DFT results

Compound & Symmetry & Case & Functional & Remark & Result & measured \\
\hline
rhombohedral Zn$_2$PI & R3m, No. 160 & 2D form, 2 monolayers & rev-vdW-DF2 & - & electron effective mass m* 0.17 m_e & - \\
M'-yttrium tantalate (010) surface & - & film 16.6 angstroms in thickness & GGA-PBEsol & - & calculated E$_g$ 3.98 eV & YTaO4 (P2/c): optical gap 5.1 eV (at an unstated temperature, from absorption and luminescence, on a powder) \\
rhombohedral antimony (11$\bar{2}$0) surface & R$\bar{3}$m, No. 166 & film 4.4 angstroms in thickness & GGA-PBE & - & WF 4.31 eV & Sb (R-3m): work function 4.56 eV (approximate, photoelectric threshold) \\
double perovskite strontium aluminum tantalate & Fm$\bar{3}$m, No. 225 & neutral Al$_\text{Ta}$ center, 40-site supercell & GGA-PBEsol & doubtful: the moment doesn't fit the electron count, so bands are partly filled on this k-mesh & M$_{tot}$ per cell 1.332 μ_B; max. atomic spin moment m$_s$ 0.118 μ_B & - \\
orthorhombic SnSiO$_4$ (010) surface & Cmmm, No. 65 & film 12.9 angstroms in thickness & GGA-PBE & - & E$_{vac}$ − E$_{VBM}$ 7.22 eV & - \\
tetragonal InAlK$_2$Te$_4$ & I$\bar{4}$2m, No. 121 & - & revPBE+SOC & - & calculated E$_g$ 1.17 eV & - \\
hexagonal InAg$_3$ & P$\bar{6}$m2, No. 187 & Au$_\text{Ag}$ center (next to 9 Ag and 3 In), 8.33% Au doping & GGA-PBE & doubtful & near-Fermi-level density of states (DOS, window half-width ≈ 0.4 eV) 0.244 states/eV per atom & - \\
Nb2AsP & Imm2 & (100) surface, 5.1 Å film & revPBE & - & calculated E$_g$ 0.00 eV & - \\